Calculated properties

According to r2SCAN+D4, SiOCl2 (No. 2) has a volume per atom of 23.9 Å³ per atom.
At the r2SCAN+rVV10 level, YOsI (P-3m1) shows a volume per atom of 29.0 Å³ per atom.
At the r2SCAN+rVV10 level, LuBiCl6 (No. 31) shows a calculated density of 5.16 g/cm^3 and an E_coh of 3.76 eV/atom.
At the DFT-r2SCAN level, Mg2CuAl3 (No. 194) shows a calculated density of 3.18 g/cm^3, an energy relative to competing phases of 15 meV atom⁻¹, an E_coh of 3.13 eV/atom and a N(E_F) of 0.33 per eV per atom.
At the r2SCAN+U level, RbFeSiO4 (Pna21) shows a calculated density of 3.43 g/cm^3.
According to the learned potential PET-MAD, at its own relaxed structure and not DFT's, Na4Zn3Ge2P3 (No. 156) has a volume V after geometry optimisation with a machine-learned force field of 20.64 Å³ per atom, a formation energy from a machine learning potential at its own optimized geometries of -0.437 eV/atom and a MLIP energy above competing phases (MLIP-relaxed structures) of 14 meV atom⁻¹.
According to DFT-r2SCAN, Mn3Sb2As (No. 63) has a calculated density of 6.64 g/cm^3, an energy relative to competing phases of 7 meV atom⁻¹, an E_coh of 3.24 eV/atom and a N(E_F) of 0.41 per eV per atom.
According to r2SCAN+rVV10, BaV3S6I2 (P321) has a theoretical energy gap of 0.29 eV.
According to DFT-r2SCAN, YPt2Si (No. 63) has a formation energy from the elements of -1.22 eV/atom.
At the r2SCAN0 level, silicon dioxide (SiO2) (No. 40) shows a volume per atom of 15.1 Å³ per atom. Experimentally, SiO2 (P3221) has a volume of 12.56 Å³/atom (diffraction).
At the DFT-HSE06 level, LiSrSb (No. 62) shows a theoretical smallest direct gap of 1.17 eV.
According to DFT-r2SCAN, ScRhAs (No. 62) has a magnetic moment per atom of 0.00 μ_B/atom.
According to DFT-HSE06, AgZn2GaTe4 (No. 31) has a theoretical smallest direct gap of 1.73 eV.
According to HSEsol, antimony(V) chloride (SbCl5) (No. 194) has a theoretical smallest direct gap of 3.28 eV, a theoretical band gap with SOC of 3.26 eV, a calculated density of 2.37 g/cm^3 and an energy relative to competing phases of 11 meV atom⁻¹.
At the r2SCAN+rVV10 level, RbScI3 (No. 194) shows a volume per atom of 38.3 Å³ per atom.
At the r2SCAN+U+rVV10 fit to orders level, K2NiMnCl6 (No. 123) shows a magnon bandwidth W from a fit to the energies of magnetic configurations of 128 meV, a Curie–Weiss temperature Θ_CW from exchange parameters fitted to magnetic orderings of -290 K and a magnon velocity from energy mapping of 16.2 km/s.